YCoB2 (Pnma)
functional: HSE
high-frequency relative permittivity: 25.6
refractive index (RI): 5.06
Δn: 0.536
R (below Eg): 0.449
electronic polarizability αe: 9.77 Å³ per formula unit

GdOCl (P4/nmm)
functional: r²SCAN
Gd phonon band center: 131 1/cm
O phonon band center: 426 1/cm
Cl phonon band center: 164 1/cm

LaSnSbO6 (P312)
functional: r²SCAN
remark: signs depend on the cell's orientation
SHG tensor component d22: -0.24 pm/V

Ni2TiO4 (Fd-3m)
functional: r2SCAN+U
frequency-pressure slope of the highest phonon mode: 4.3 cm-1/GPa
γi of the highest-frequency mode: 1.09
γ_min for phonon modes with ω ≥ 50 cm-1: -0.1
K: 196 GPa

CoSnS (P21/c)
functional: r²SCAN
rms vibrational amplitude of Co in the a direction at 298 K: 0.061 angstrom
root mean square displacement (RMSD) of Co along the crystallographic b axis at 298 K: 0.061 angstrom
rms thermal displacement of Co atoms parallel to c at 298 K: 0.061 angstrom
rms vibrational amplitude of Sn in the a direction at 298 K: 0.070 angstrom
root mean square displacement (RMSD) of Sn along the crystallographic b axis at 298 K: 0.068 angstrom
rms thermal displacement of Sn atoms parallel to c at 298 K: 0.070 angstrom

CaMg2CrN4 (Pmn21), temperature: 600 K
functional: r²SCAN
κL: 5.1 W/(m K)
lattice contribution to thermal conductivity in the isotopically pure limit: 5.1 W/(m K)
lattice contribution to the thermal conductivity with 100 nm grains: 3.7 W/(m K)
lattice thermal diffusivity αL: 1.8 mm²/s
constant-volume heat capacity: 2.87 MJ/(m³ K)
specific-heat-weighted anharmonic phonon linewidth in percent of frequency: 2.9

TiSnO4 (Cm)
functional: r²SCAN
wavenumber of the most intense infrared band: 357 1/cm
IIR of the strongest band: 1063 km/mol
sum of infrared (IR) band intensities: 8445 km/mol
maximum polar-mode LO frequency ωLO: 811 1/cm

Cr2(CN2)3 (R-3c)
functional: r²SCAN
direction-averaged coefficient of linear thermal expansion (CLTE) at 300 K: 4.7 ×10⁻⁶ K⁻¹
average linear thermal expansion coefficient between 300 and 1000 K: 5.9 ×10⁻⁶ K⁻¹
direction-averaged linear thermal expansivity at 300 K from a full quasi-harmonic calculation: 4.7 ×10⁻⁶ K⁻¹
Gruneisen constant at 300 K: 0.54
(∂P/∂T)_V at 300 K: 1.2 MPa/K
relative volume increase due to zero-point motion: 0.76 % of volume

MoNiP8 (P-31c), mobile holes (h⁺)
functional: r2SCAN with spin–orbit coupling
remark: The undoped crystal's own electrons and holes change the coefficient by 10 μV/K or more up to 10²¹ per cm³ at 300 K, up to 10²¹ at 600 K and up to 10²¹ at 900 K, and the second set's often at heavier doping and lower temperature too. Those values hang on the overlap, and on giving electrons and holes the same relaxation time. r2SCAN can close a real gap. HSE06 gives these bands no gap
S (600 K, doping 1e+18 cm⁻³): 9 uV/K
S (600 K, doping 1e+19 cm⁻³): 10 uV/K
S (600 K, doping 1e+20 cm⁻³): 16 uV/K
S (600 K, doping 1e+21 cm⁻³): 58 uV/K

Ti2AlC (R-3m)
functional: r²SCAN
plasma frequency along the a axis: 4.3 eV
ħω_p,c: 2.0 eV

LiLa2VO6 (P-1), temperature: 600 K
functional: r²SCAN
κL along a in a single 100 nm grain: 2.5 W/(m K)
phonon thermal conductivity in the b direction inside one 100 nm grain: 2.4 W/(m K)
lattice thermal conductivity along the c axis within a single 100 nm grain: 1.3 W/(m K)

Gd2Ti2O7 (Fd-3m)
functional: r²SCAN
frequency-pressure slope of the highest phonon mode: 4.9 cm-1/GPa
γi of the highest-frequency mode: 1.29
γ_min for phonon modes with ω ≥ 50 cm-1: -0.02
K: 202 GPa
experiment: bulk modulus = 176 GPa (high-pressure X-ray diffraction)